Computed values

1. orthorhombic zinc germanium nitride(100) slab, 10.9 Å slab: GGA-PBE IP 5.52 eV
2. B3N2P(11-20) slab (P3m1), 6.9 Å slab: r²SCAN IP 4.98 eV
3. TiWO5(100) slab (Pmn2_1), 9.5 Å slab: revPBE IP 6.21 eV
4. hexagonal cadmium telluride(11-20) slab, 6.9 Å slab: SCAN IP 5.65 eV; vs measured: CdTe (F-43m): ionisation energy 5.72 eV
5. ordered Sn0.5Ge0.5Se0.5Te0.5 (Pmc2_1), 2D slab, layer count 2: HSE06@PBE (remark: doubtful) IP 4.49 eV
6. ordered GeS0.5Se0.5 (Pmc2_1), 2D slab, layer count 4: vdW-DF (remark: doubtful) IP 4.34 eV; vs measured: GeS0.5Se0.5 (alloy, Pnma): ionisation energy 5.6 eV (XPS)
7. In3AlGa2P3As3(010) slab (Cm), 6.1 Å slab: r²SCAN+D3(BJ) IP 5.44 eV
8. CuGaAsBr(11-20) slab (R3m), 4.1 Å slab: PBE+D4 IP 5.25 eV
9. BaSeO4 (Pnma), (100) surface, 13.7 Å film: LAK IP 6.11 eV
10. KYS2(11-20) slab (R-3m), 4.1 Å slab: r²SCAN+D3(BJ) IP 5.56 eV
11. ordered Ga0.5Al0.5N(11-20) slab (P3m1), 9.4 Å slab: GGA-PBEsol IP 5.87 eV
12. alumotantite (aluminium tantalate), (010)-oriented surface, 5.6 Å slab: GGA-PBE IP 7.50 eV